Calculated properties

HfZrSe2Te2 in C2/m by OFR2 (remark: doubtful: it includes the strain energy of another functional's geometry) → formation energy -1.2 eV per atom
A-type gadolinium oxide, +1.5% (10-10) biaxial strain by SOGGA11 → volume 15 Å³ per atom [experiment: unstrained Gd2O3 (Ia-3): volume = 15.80 Å³/atom (293 K, diffraction)]
MoTi3S4Se4 in P3m1, #156, using the MoSn3S4Se4 cell parameters by SCAN+rVV10 → density of states within about 0.4 eV of the Fermi level 0.446 states/eV per atom
TiSn3S6Se2 in R-3m by DFT (r2SCAN) → hole mass (harmonic mean over directions) 0.809 m_e, median energy of the optical transitions 4.281 eV
Ba2ZnUO6 in Fm-3m by hybrid DFT (HSE06) → computed band gap 3.7 eV
CrWN2 in Pmm2, #25, -0.8% (001) biaxial strain by DFT (PBEsol) → density of states within about 0.2 eV of the Fermi level 0.596 states/eV per atom, mean Fermi velocity 3.494 10⁵ m/s, energy relative to the unstrained cell 3.394 meV/atom, mean in-plane stress, positive in tension -7.138 GPa
RuGa2Al6 in P-62m, #189 by DFT (r2SCAN) → density 4.699 g/cm³, mean distance to the nearest neighbour 2.578 Å, lattice constant a 7.099 Å, lattice constant c 3.258 Å, mean distance from the Ru site to its 9 nearest neighbours 2.563 Å
C4H4O2 in P21 by r2SCAN+D3(BJ) → mean electron effective mass 1.83 electron masses
TiNiAl6 in C2, #5 by DFT (PBEsol) → formation energy -0.3 eV per atom
Mg2PbZnSe4 in Pm, #6 by DFT (r2SCAN) (remark: doubtful) → hole mass (harmonic mean over directions) 0.506 m_e
ordered Si0.5Sn0.5 in P6_3mc, #186 by MACE-MPA-0 (machine-learned potential) → bulk modulus 69 GPa
MgYAu2 in P6_3/mmc, #194 by DFT (PBEsol) → elastic constant C33 167.8 GPa, elastic constant C44 32.64 GPa, Poisson's ratio (Hill average) 0.338, longitudinal speed of sound in a polycrystal 3.739 km/s, transverse speed of sound in a polycrystal 1.848 km/s, elastic Debye temperature 225.4 K
Ni2Se3 in R-3m, #166, under 4.5 GPa by PBEsol+DMFT → largest lasting moment of a d shell in the paramagnet 0.051 μB, largest instantaneous moment of a d shell 0.998 μB, mass enhancement of the quasiparticles 1.147
Cd4MgSTe4 in R3m, #160 by OFR2 → hole mass (harmonic mean over directions) 0.260 m_e
MgRh4Al3 in Cmmm, +1.5% biaxial strain in the (001) plane by rSCAN → computed band gap 0.0 eV
NiPtCuAl5 in P4mm, #99 by DFT (PBEsol) → reflectance at 589 nm 72.92 %, refractive index at 589 nm 2.447, extinction coefficient at 589 nm 4.926, refractive index at 193 nm 1.099, extinction coefficient at 193 nm 1.953
ZrTiSi in P-62m by DFT-LDA → formation energy -0.9 eV per atom
Cs2NaBi in P6_3/mmc, #194 by DFT (r2SCAN) → formation energy -0.5 eV per atom
Sc3FeIn in Pm-3m, #221, using the La3FeIn cell parameters by DFT (PBEsol) → mean distance to the nearest neighbour 2.805 Å, mean distance from the Sc site to its 2 nearest neighbours 2.590 Å
HfPdNiAl in P-3m1, #164 by DFT (PBEsol) → reflectance at 589 nm 40.06 %, refractive index at 589 nm 3.073, extinction coefficient at 589 nm 1.979, refractive index at 193 nm 1.450, extinction coefficient at 193 nm 2.052
IrAuS4 in P2/m, #10, +0.75% (001) biaxial strain by ωB97X → computed band gap 5.6 eV
CdZr3Se in Cmcm by DFT (r2SCAN) → density of states within about 0.2 eV of the Fermi level 0.775 states/eV per atom, shear modulus (Hill average) 39.17 GPa, Young's modulus (Hill average) 104.3 GPa, Poisson's ratio (Hill average) 0.331, longitudinal speed of sound in a polycrystal 4.733 km/s, transverse speed of sound in a polycrystal 2.380 km/s
VCuCd2 in P4/mmm, #123, using the VCuGa2 cell parameters by LDA (VWN) → net magnetic moment 0.0 μB per atom
CoGa2 in P4/mmm by vdW-DF3-opt2 → density of states within about 0.2 eV of the Fermi level 0.556 states/eV per atom, mean Fermi velocity 5.267 10⁵ m/s